Crystal; Space group; Case; Theory; Remark; Result; observed
TiSiC2; P3m1, no. 156; ε_biax = +1% in the (0001) plane; DFT (LDA); doubtful; "direction-averaged optical dielectric constant 12.91; orientationally averaged refractive index in the long-wavelength limit 3.592"; -
ordered PtGe0.25Si0.75; Pm, no. 6; ε_biax = +2.4% in the (100) plane; PET-OMat-S (machine-learned potential); -; atomic volume 16.0 Å³ per atom; -
SnTiMoSe6; P3m1; -; DFT (LDA); doubtful: it includes the strain energy of another functional's geometry; formation energy per atom -0.57 eV/atom; -
Ti3VS8; P2/m, no. 10; -; DFT (LDA); -; "density of states N(E) averaged over approximately E_F ± 0.4 eV 0.425 states/eV per atom; near-E_F spin polarization 3.87 %; largest local magnetic moment (spin contribution) 0.131 μ_B"; -
wurtzite CdTe; -; ε_biax = +1% in the (0001) plane; DFT-PBE; -; conduction-band effective mass 0.05 m0; unstrained CdTe (zincblende, F-43m): electron mass = 0.096 m_e (298 K)
HfN; Fm-3m, no. 225; same cell size and shape as TiN; DFT-PBEsol; -; "mean nearest-neighbour distance 2.103 angstrom; mean Hf-site bond distance (CN = 6) 2.103 angstrom"; -
ordered HfS0.5Se1.5; P3m1, no. 156; -; PBE+D3(BJ); -; atomic volume 23.6 Å³ per atom; -
RuCoNiSi6; I4mm; -; MS2; -; density of states N(E) averaged over approximately E_F ± 0.2 eV 0.380 states/eV per atom; -
BaSnHf2O6; Pmm2, no. 25; -; DFT (LDA); -; atomic volume 13.8 Å³ per atom; -
Sn3ZnO4; P4mm, no. 99; -; PBE+D3(BJ); -; conduction-band effective mass 0.48 m0; -
ordered Mg0.5Zn0.5O; P3m1, no. 156; ε_biax = -0.75% in the (0001) plane; HSE06@PBE; -; theoretical band gap 3.59 eV; Mg0.5Zn0.5O (alloy, P63mc): band gap = 4.5 eV (film)
ZrNiGeSi; Pm, no. 6; -; DFT-PBEsol; -; "cell parameter a 6.085 angstrom; unit cell dimension b 2.975 angstrom; lattice parameter c 6.804 angstrom; ρ 6.758 g/cm3; mean nearest-neighbour distance 2.451 angstrom; β (conventional cell) 90.32 degrees"; -
AgBr; -; two-dimensional crystal, same cell size and shape as AgI; DFT-PBE; -; valence band maximum below the vacuum level 6.40 eV; -
Pr2O3; P-3m1, no. 164; uniaxial strain ∥ [0001]: +1%, transverse dimensions constant; DFT-PBEsol; -; "mean nearest-neighbour distance 2.346 angstrom; minimum distance from O to its nearest neighbors 2.278 angstrom; first-shell O bond distance (max.) 2.615 angstrom"; -
B2 TiRu; Pm-3m, no. 221; at 10 gigapascals; DFT-PBE; -; theoretical band gap 0.00 eV; TiRu (B2, Pm-3m) at ambient pressure: band gap = 0 eV (a metal, no gap)
IrNbS4; -; two-dimensional crystal; rSCAN; -; electron affinity 5.10 eV; -
Ag3Cu3AlSn; Pm, no. 6; ε_biax = +3.6% in the (001) plane; MACE-MPA-0 (machine-learned potential); -; atomic volume 16.2 Å³ per atom; -
BaSnF6; R-3; +0.75% biaxial strain in the (0001) plane; DFT-r2SCAN; -; conduction-band effective mass 0.64 m0; -
ordered Na0.5Li0.5PSe2; Cm, no. 8; -; DFT-PBEsol; -; atomic volume 21.5 Å³ per atom; -
In2AgCuCl8; P-4, no. 81; -; DFT-PBEsol; -; "ρ 3.385 g/cm3; mean nearest-neighbour distance 2.352 angstrom; cell parameter a 5.538 angstrom; lattice parameter c 10.95 angstrom; mean In-site bond distance (CN = 4) 2.383 angstrom"; -
TaReSe3Te; P3m1, no. 156; at 6 gigapascals; SCAN; -; magnetic moment per atom 0.01 μ_B/atom; -
Ti4Fe2In5; P2/m; -; DFT-PBE; -; magnetic moment per atom 0.00 μ_B/atom; -
ordered Sn0.125Si0.875C; P3m1, no. 156; -; r²SCAN+SOC; doubtful: it includes the strain energy of another functional's geometry; formation energy per atom -0.14 eV/atom; -
TaVO4; Cmmm; -; MACE-MPA-0 (machine-learned potential); -; atomic volume 11.6 Å³ per atom; -